Computed values

Formula	Space group	Case	experimental value	Theory	Remark	Result
Al2Cu3Pd4	P-3m1, no. 164	-	-	GGA-PBEsol	-	density of states within about 0.2 eV of the Fermi level 0.208 states/eV per atom; shear modulus (Hill average) 61.69 GPa; Young's modulus (Hill average) 165.9 GPa; elastic constant C11 295.8 GPa; elastic constant C12 141.6 GPa; elastic constant C13 103.5 GPa
InCd2CuSe4 (010)	Cm, no. 8	thickness t = 4.2 Å	bulk InCd2CuSe4 (alloy, F-43m): band gap 1.05 eV	HISS	-	theoretical smallest direct gap 2.641 eV
Ga4N3P	R3m, no. 160	-	-	HSE	-	density of states within about 0.2 eV of the Fermi level 0.041 states/eV per atom
In2PdZr	P4/mmm, no. 123	neutral Zr_{Pd}, 32-atom supercell	-	GGA-PBEsol	-	density of states within about 0.4 eV of the Fermi level 0.501 states/eV per atom
Al2In4N3P3	Cm, no. 8	Se_{P} (next to 2 Al and 2 In), substitution level 1/9	-	r²SCAN	-	lattice constant a 6.449 Å; lattice constant b 11.16 Å; lattice constant c 6.187 Å; mean distance from the doped site to its 4 nearest neighbours 2.525 Å; change in volume per atom 1.167 %
SnHf2	I4/mcm, no. 140	-	-	r²SCAN	-	lattice constant a 6.873 Å; lattice constant c 5.585 Å; density 11.98 g/cm³; mean distance to the nearest neighbour 2.866 Å; shortest distance between two atoms 2.792 Å
GaZn2PN4	Pmn21, no. 31	-	-	r2SCAN+D3(BJ)-ATM	-	volume 10.5 Å³ per atom
Ni3Co4FeB4	Amm2, no. 38	Mn_{Co} (next to 4 B, 2 Co and 9 Ni), substitution level 1/12	-	r²SCAN	-	density of states within about 0.4 eV of the Fermi level 0.584 states/eV per atom; spin polarisation near the Fermi level -50.54 %; net spin moment of the cell 27.68 μB; largest spin moment on one atom 3.196 μB
W3MoO8F8	Imm2, no. 44	-	-	HSE	doubtful: it includes the strain energy of another functional's geometry	energy of mixing from WO2F2 and MoO2F2 in the Cmcm structure 3.535 meV/atom
scandium aluminate perovskite	Pnma, no. 62	Mo_{Al}, substitution level 1/8	-	AK13	-	net spin moment of the cell 2.999 μB; largest spin moment on one atom 2.521 μB
CaO3	-	(010) film, about 9 Å thick, with S for the outermost O	-	HSE	-	theoretical smallest direct gap 3.923 eV
MnTiHfBa3O9	P3m1, no. 156	-	-	DD-r2SCANH	-	net moment 0.20 μB per atom
Mo3TaSe6Te2	P-6m2, no. 187	In_{Mo} (site 1 of 2), substitution level 1/12	-	r2SCAN+rVV10	doubtful: the cells may differ in a second way, such as a distortion that only some of them made, so their differences needn't come from the stated change	density of states within about 0.4 eV of the Fermi level 0.406 states/eV per atom
RhRuTaGe (100)	I-4m2, no. 119	thickness t = 6.0 Å	-	HSE	-	work function 4.54 eV
half-Heusler ScNiBi	F-43m	-	a = 6.182 Å (powder XRD)	r²SCAN	-	lattice constant a 6.209 Å
Ti3N (10-10)	R-3c, no. 167	thickness t = 5.9 Å	-	HSE	doubtful: it includes the strain energy of another functional's geometry	surface energy 2.54 J/m²